First-principles data

CoPdNi (P3m1) by SCAN -> computed band gap 0.00 eV
InAlP2 (P-4m2) by GGA-PBE -> computed band gap 1.57 eV; vs expt.: Al0.5In0.5P (alloy, F-43m): smallest direct gap = 2.61 eV (film, 6e+17 carriers per cm³, p-type cladding layer in laser structure, photoreflectance)
InSbSe2Te, 2D slab, bilayer, parallel stacking, Te over Se by r²SCAN (remark: doubtful: the gap is so narrow that the bands may be crossed or inverted) -> computed band gap 0.07 eV
TiMo2RuC2 (Imm2) by r²SCAN -> computed band gap 0.00 eV
ScAlB2N4 (P3m1), 1 + 1 superlattice by GW (G0W0 from PBE) -> computed band gap 3.10 eV
A15 Nb3Sn (Pm-3n) by WC -> computed band gap 0.00 eV; vs expt.: band gap = 0 eV (A15, a metal, no gap)
InGaSe2, 2D slab, 2L, θ = 180°, Se atop In by PBE+D3(BJ) -> computed band gap 1.09 eV
AgNbO3 (R-3c) by LAK -> computed band gap 1.70 eV; vs expt.: AgNbO3 (phase not stated): band gap = 2.86 eV
K2ClI (R-3m) by PBE0@PBE -> computed band gap 5.77 eV
HgZnSiSe4 (I-4) by HSE06@PBE -> computed band gap 1.91 eV
AuAgSn2 (Pmma) by GGA-PBE -> computed band gap 0.00 eV
WSSe, sheet, two layers, parallel, S over Se by HSE06@PBE -> computed band gap 1.66 eV
A-type Y2O3 (P-3m1) by PBE0@PBE -> computed band gap 6.65 eV; vs expt.: Y2O3 (cubic, Ia-3): band gap = 5.6 eV
ScSbTe3, 2D slab, double layer, interlayer rotation 180°, Te–Te eclipsed across the interface by LDA -> computed band gap 0.18 eV
CdB (P6_3/mmc) by GGA-PBEsol -> computed band gap 0.00 eV
KTlPb2I6 (Amm2), periodic 1/1 multilayer by HSE06@PBE -> computed band gap 2.90 eV
Zr2S2SeTe (P3m1) by optB88-vdW -> computed band gap 0.00 eV
InBiPBr, 2D slab, 2L, θ = 180°, Bi atop P by PW91 -> computed band gap 0.00 eV
fluorite-type SrCl2 (Fm-3m) by HSE -> computed band gap 6.52 eV; vs expt.: band gap = 7.5 eV (Cl K and L2)
rock salt MgS (Fm-3m) by PBE0@PBE -> computed band gap 4.53 eV
SnS2, sheet, two layers, turned 180°, S over S by rVV10 -> computed band gap 1.37 eV
CeYCu2Zn2P4 (Pm), 1 + 1 superlattice by LDA -> computed band gap 0.00 eV
3R-MoS2 (R3m) by GW (G0W0 from PBE) -> computed band gap 1.14 eV
cubic SrTiO3 (Pm-3m) by B3LYP -> computed band gap 3.59 eV; vs expt.: band gap = 3.2 eV (powder, photoelectrochemical photocurrent spectrum)